DFT results

[PBEsol] Mo-Ir compound MoIr5 in Cmmm, at 16 GPa: V/N = 13.6 Å3/atom
[HSE06] LuZrPd2Sb2 (lutetium zirconium palladium antimonide) in P-3m1: V/N = 20.6 Å3/atom
[r2SCAN] HfTaN2 (hafnium tantalum nitride) in I41/amd: V/N = 11.1 Å3/atom
[PET-MAD-S 1.6 (machine-learned potential)] Ti2N2O in I4/mmm: V/N = 14.1 Å3/atom
[LDA] Hf-Au-Cu compound Hf2Au3Cu in P4mm: V/N = 16.7 Å3/atom
[r2SCAN] Rb2KInBr4 (rubidium potassium indium bromide) in P2/m: V/N = 38.9 Å3/atom
[r2SCAN] Ta-Pd-Ni compound TaPd2Ni in P4/mmm, under biaxial strain of -2.4% in the (001) plane: V/N = 14.0 Å3/atom
[PBEsol] Sr2RuH6 (strontium ruthenium hydride) in Fm-3m: V/N = 11.8 Å3/atom; vs measured: volume 12.19 Å³/atom (diffraction)
[MACE-MPA-0 (machine-learned potential)] ordered Ga0.8Al0.2Sb in Imm2: V/N = 29.8 Å3/atom
[PET-MAD-S 1.6+D3(BJ) (machine-learned potential)] InTe (indium telluride) in P-3m1: V/N = 35.0 Å3/atom; vs measured: InTe (Fm-3m): volume 29.22 Å³/atom (diffraction)
[MACE-MPA-0 (machine-learned potential)] Ta-Au compound TaAu in Pm-3m, periodic 1/1 multilayer: V/N = 17.8 Å3/atom
[PBEsol] InS (indium sulfide) in Pnnm, under biaxial strain of +0.5% in the (100) plane: V/N = 23.1 Å3/atom; vs measured: unstrained InS (Pnnm): volume 23.29 Å³/atom (diffraction)